Calculated properties

In₂AlP₃ (P-3m1, no. 164), P-3m1 order with 33% unlike pairs | PET-OMAD-S (machine-learned potential) | volume per atom: 18.8 Å³/atom
AlSb (Cmcm, no. 63), +1.5% uniaxial strain along [010] | r2SCAN+D3(BJ)+SOC (remark: doubtful: it relaxed to a cell whose proportions differ from the given one's by over 8%) | volume per atom: 24.3 Å³/atom [experiment: unstrained AlSb (F-43m): volume = 28.86 Å³/atom (diffraction)]
protoenstatite (MgSiO₃), -1.2% biaxial strain in the (001) plane | PET-OMAD-S+D3(BJ) (machine-learned potential) | volume per atom: 10.4 Å³/atom [experiment: unstrained MgSiO3 (Pbcn): volume = 10.76 Å³/atom (298 K, diffraction)]
Nb3AsP2 (Cc) | PET-OMat-S (machine-learned potential) | volume per atom: 16.7 Å³/atom
Mg₂Cd₂Zn₃O₇ (R3m, no. 160), -2.4% biaxial strain in the (0001) plane | BLYP+D3 | volume per atom: 13.4 Å³/atom
LiTaO₃ (P4/mbm, no. 127) | PET-MAD-S 1.6 (machine-learned potential) | volume per atom: 11.3 Å³/atom [experiment: LiTaO3 (R3c): volume = 10.56 Å³/atom (diffraction)]
PdTe₂ (Pa-3, no. 205) | GGA-PBE | volume per atom: 24.9 Å³/atom [experiment: PdTe2 (P-3m1): volume = 23.90 Å³/atom (113 K, diffraction)]
TiWO₅ (Pm, no. 6), at 5 GPa | PET-OMat-S (machine-learned potential) | volume per atom: 12.0 Å³/atom